Calculated properties

Ni3RuY4 (I4/mmm), ordered I4/mmm structure with 50% unlike-atom pairs by r²SCAN -> formation energy -0.34 eV/atom
Al2C2NbZr3 (P-3m1), ordered P-3m1 structure with 17% unlike-atom pairs by WC (remark: doubtful: it includes the strain energy of another functional's geometry) -> formation energy -0.70 eV/atom
In2AlNAs2 (P-3m1) by r2SCAN+D3(BJ) (remark: doubtful: it includes the strain energy of another functional's geometry) -> formation energy 0.01 eV/atom
Be2CdHgSe4 (I-42m) by HSE06 -> formation energy -0.65 eV/atom
SrScPt2Ga2 (P-3m1) by rev-vdW-DF2 -> formation energy -0.97 eV/atom
Pt3Sn (Fm-3m) by PET-MAD-S 1.6 (machine-learned potential) -> formation energy -0.24 eV/atom [experimental value: Pt3Sn (Pm-3m): formation enthalpy -200.8 kJ/mol (298 K, direct calorimetry)]
Mo4S7Te (R3m) by MS1 (remark: doubtful: it includes the strain energy of another functional's geometry) -> formation energy -0.74 eV/atom
V6CO2 (P-31m) by PBEsol -> formation energy -1.11 eV/atom